Calculated properties

Crystal & Symmetry & System & observed & Functional & Remark & Vacuum work function [eV] \\
\hline
CaAgGa$_4$(110) & C2/m, monoclinic & 15.3 Å thick & - & TM & - & 3.85 \\
Pt$_5$In & - & film with its surfaces parallel to the (010) planes, film thickness ~8 Å, {110}-oriented with respect to the parent cubic axes & - & HISS & - & 5.31 \\
1T-PdSe$_2$ & - & 2D sheet, 3-layer slab & PdSe2 (puckered pentagonal layered, Pbca): work function = 4.88 eV (film, 20 layers, Kelvin probe force microscopy) & r²SCAN+D3(BJ) & - & 5.28 \\
ZrTa$_8$Nb$_2$ & - & film with its surfaces parallel to the (001) planes, slab thickness of about 7 Å, indexed in the ordered cell, Ta atoms nearest the surface replaced with W & - & HSE06 hybrid DFT & - & 3.85 \\
CrPtNi$_3$(010) & C2/m, monoclinic & 7.2 Å thick & - & HSE06 hybrid DFT & - & 4.83 \\
Ti$_2$Bi(100) & I4/mmm, tetragonal & 8.1 Å thick & - & r²SCAN+SOC & doubtful: the cells may differ in a second way, such as a distortion that only some of them made, so their differences needn't come from the stated change & 4.03 \\
Hf8Al & I4/mmm & (100) surface, 9.4 Å film & - & DFT (PBEsol) & - & 3.52 \\
Fe2 Si2 U1(100) surface & I4/mmm, no. 139 & 3.9 Å film & - & vdW-DF-cx+SOC & - & 4.49 \\